Simulation summary

With r2SCANh, we obtain for monoclinic Li2BaSiSSe3 (space group Cm) a computed widest band gap in the vicinity of the Fermi level of 3.108 eV and a computed occupied-unoccupied gap of 3.108 eV.
Calculations on Ag2PdO2 (space group C2/m) with HSE yield a computed widest band gap in the vicinity of the Fermi level of 1.572 eV and a computed occupied-unoccupied gap of 1.572 eV.
With HSE, we obtain for monoclinic Mg2Pb5S5Se2 (space group Cm) a computed widest band gap in the vicinity of the Fermi level of 0.618 eV and a computed occupied-unoccupied gap of 0.618 eV.
Calculations on S incorporated on the O sublattice (S_O) (4-fold site) in rhombohedral Y6UO12 (space group R-3) (1 of 24 replaced) with OFR2 yield a computed widest band gap in the vicinity of the Fermi level of 1.212 eV and a computed occupied-unoccupied gap of 1.212 eV.
With HSE, we obtain for a neutral Cd self-interstitial (Cd_i) in trigonal Cd4Zn2S3Te3 (space group P3m1) (supercell size: 36 atoms) a computed widest band gap in the vicinity of the Fermi level of 0.779 eV and a computed occupied-unoccupied gap of 0.779 eV.
Calculations on Bi substituting for In in hexagonal InGaO3 (space group P63/mmc) (1 in 6) with RS-DDH yield a computed widest band gap in the vicinity of the Fermi level of 3.073 eV and a computed occupied-unoccupied gap of 3.073 eV. Experiment gives undoped InGaO3 (β-Ga2O3 type, C2/m) a band gap of 3.3 eV (approximate).
Calculations on rhombohedral Y2Sc2GaN5 (space group R-3m) with HISS yield a computed widest band gap in the vicinity of the Fermi level of 1.850 eV and a computed occupied-unoccupied gap of 1.850 eV.
With TM, we obtain for Se incorporated on the O sublattice (Se_O) (site 1 of 4) in orthorhombic TiI2O7 (space group Cmc2_1) (1 of 28 replaced) a computed widest band gap in the vicinity of the Fermi level of 1.393 eV and a computed occupied-unoccupied gap of 1.393 eV.
Calculations on Se incorporated on the O sublattice (Se_O) in rhombohedral Sr4NiO6 (space group R-3c) (with 4.17% selenium) with GGA-PBEsol (remark: doubtful: the result may have an error that comes from the set-up or the analysis) yield a computed widest band gap in the vicinity of the Fermi level of 0.854 eV.
With r²SCAN, we obtain for rhombohedral Ba2LaRuO6 (space group R-3) (remark: not the ground state) a computed widest band gap in the vicinity of the Fermi level of 1.008 eV and a computed occupied-unoccupied gap of 1.008 eV.
With HSE, we obtain for Sb incorporated on the Bi sublattice (Sb_Bi) in monoclinic CaBi2O4 (space group C2/m) (1 of 8 replaced) a computed widest band gap in the vicinity of the Fermi level of 2.766 eV and a computed occupied-unoccupied gap of 2.766 eV.
With HSE, we obtain for kesterite Cu2ZnSnSe4 (remark: doubtful) a computed widest band gap in the vicinity of the Fermi level of 0.784 eV. As measured, it has a band gap of 1.0 eV (tetragonal).
Calculations on a neutral H interstitial in AgBiW2O8 (space group I-4) (24-atom cell) with GW (G0W0 from r2SCAN) yield a computed widest band gap in the vicinity of the Fermi level of 2.413 eV and a computed occupied-unoccupied gap of 1.589 eV.
With HSEsol, we obtain for Pb substituting for Al (site 1 of 2) in In4Al2P5As (space group Pmm2) (1 in 4) (remark: doubtful) a computed widest band gap in the vicinity of the Fermi level of 0.399 eV, a cell spin magnetic moment of 0.000 μ_B and a largest local magnetic moment (spin contribution) of 0.000 μ_B.
With HSE, we obtain for Bi incorporated on the Pb sublattice (Bi_Pb) (site 3 of 5) in monoclinic Pb5SnS2Te4 (space group Pm) (1 of 10 replaced) a computed widest band gap in the vicinity of the Fermi level of 0.630 eV and a computed occupied-unoccupied gap of 0.000 eV.
With LDA, we obtain for hexagonal Zn2Mo3O8 (space group P6_3mc) (remark: doubtful: this method may have relaxed the cell to another structure than the given one) a computed widest band gap in the vicinity of the Fermi level of 0.651 eV and a computed occupied-unoccupied gap of 0.651 eV. When Zn2Mo3O8 (P63mc) is measured, the band gap is 1.75 eV (polar hexagonal A2Mo3O8 (kamiokite type), single crystal, optical transmittance).
With BEEF-vdW, we obtain for trigonal GaAlTeS (space group P3m1) a computed widest band gap in the vicinity of the Fermi level of 0.863 eV and a computed occupied-unoccupied gap of 0.863 eV.
Calculations on trigonal RbCdInCl6 (space group P312) with DD-RSH-CAM yield a computed widest band gap in the vicinity of the Fermi level of 7.308 eV and a computed occupied-unoccupied gap of 7.308 eV.
Calculations on neutral H at an interstitial site (H_i) in monoclinic BeCdHgTe3 (space group Cm) (supercell size: 36 atoms) with r²SCAN yield a computed widest band gap in the vicinity of the Fermi level of 0.910 eV and a computed occupied-unoccupied gap of 0.000 eV.
Calculations on a neutral Cr vacancy in KGaCr2O8 (space group C2/m) (36-atom cell) with HISS yield a computed widest band gap in the vicinity of the Fermi level of 3.779 eV, a computed occupied-unoccupied gap of 3.779 eV, a cell spin magnetic moment of 2 μ_B and a largest local magnetic moment (spin contribution) of 0.834 μ_B.
Calculations on LiHSe (space group Cc) with HISS yield a computed widest band gap in the vicinity of the Fermi level of 4.258 eV and a computed occupied-unoccupied gap of 4.258 eV.
Calculations on a neutral vacant Si site (Va_Si) (site 1 of 7) in monoclinic Ge9Si7 (space group Cm) (supercell size: 48 atoms) with HSE yield a computed widest band gap in the vicinity of the Fermi level of 0.395 eV and a computed occupied-unoccupied gap of 0.000 eV.
With HSE, we obtain for S substituting for O (next to 2 Ca, 1 La and 1 Nb) in Ca2LaNbO6 (space group R3) (1 in 18) a computed widest band gap in the vicinity of the Fermi level of 4.158 eV and a computed occupied-unoccupied gap of 4.158 eV.
With r2SCAN+D3(BJ), we obtain for Ru incorporated on the Ta sublattice (Ru_Ta) (site 4 of 4) in orthorhombic BaTa6O16 (space group Amm2) (with 8.33% ruthenium) a computed widest band gap in the vicinity of the Fermi level of 1.105 eV and a computed occupied-unoccupied gap of 1.105 eV.